Computed values

B1 silver chloride was studied in DFT (LDA), where its cell volume per atom equals 19.2 Å^3/atom. In experiments on it, the volume is 21.33 Å³/atom (diffraction). Within DFT-PBEsol, PdAuGaSb in P3m1, No. 156 is found to have a lowest q = 0 optical phonon frequency ν<sub>opt</sub> (minus sign if imaginary) of 66.74 cm-1. stishovite (silica) in P4<sub>2</sub>/mnm, No. 136 (-1.2% axial strain in the [110] direction) was studied in non-SCC DFTB (tight binding), where its cell volume per atom equals 7.4 Å^3/atom. When unstrained SiO2 (P42/mnm) is measured, the volume is 7.75 Å³/atom (diffraction). Within PET-OMAD-S (machine-learned potential), ordered Sr<sub>0.25</sub>Ca<sub>0.75</sub>S in Pm-3m, No. 221 is found to have a formation energy of -2.20 eV/atom. Within PET-OMat-S (machine-learned potential), ordered PtGe<sub>0.5</sub>Si<sub>0.5</sub> in P4/mmm, No. 123 (remark: doubtful: the cell is unstable against strain in DFT) is found to have a c<sub>11</sub> of 156.3 GPa, a c<sub>12</sub> of 154.3 GPa, a c<sub>13</sub> of 87.29 GPa, a c<sub>33</sub> of 208.4 GPa and a c<sub>44</sub> of -16.87 GPa. barium fluoride (BaF<sub>2</sub>) in Fm-3m, No. 225 (constrained to the PbF<sub>2</sub> lattice) was studied in DFT-PBEsol, where its mean nearest-neighbour distance equals 2.552 Å and its mean distance between the barium site and the 8 closest atoms equals 2.552 Å. YNi<sub>2</sub>P<sub>2</sub> in I4/mmm, No. 139 was studied in DFT-PBEsol, where its D<sub>calc</sub> equals 6.530 g cm⁻³, its mean nearest-neighbour distance equals 2.386 Å, its a-axis lattice constant equals 3.829 Å, its unit-cell parameter c equals 9.305 Å and its mean distance between the yttrium site and the 16 closest atoms equals 2.977 Å. When YNi2P2 (I4/mmm) is measured, a = 3.859, c = 9.332 Å (powder). hcp Zn in P63/mmc (at 20 GPa) was studied in WC, where its product of resistivity and electron mean free path in the ab plane equals 13.05 10⁻¹⁶ Ω m² and its c-axis resistivity scaling figure of merit (ρ<sub>0λ</sub>) equals 7.652 10⁻¹⁶ Ω m². Within DFT-PBEsol, ordered Sc<sub>0.5</sub>Ga<sub>0.5</sub>N in P3m1, No. 156 is found to have a formation energy of -1.14 eV/atom. TaCuNiAl in P4mm was studied in SevenNet-0 (machine-learned potential) (remark: doubtful: it relaxed to a cell whose proportions differ from the given one's by over 8%), where its bulk elastic modulus equals 138 GPa. Within BLYP, Al<sub>2</sub>BSb<sub>3</sub> in P3m1, No. 156 is found to have a cell volume per atom of 28.2 Å^3/atom. Na<sub>2</sub>LiSb in P6<sub>3</sub>mc, No. 186 was studied in DFT-PBEsol (remark: doubtful), where its orientationally averaged electronic relative permittivity ε<sub>r</sub>,∞ equals 9.452 and its n<sub>∞</sub> (orientational average) equals 3.074.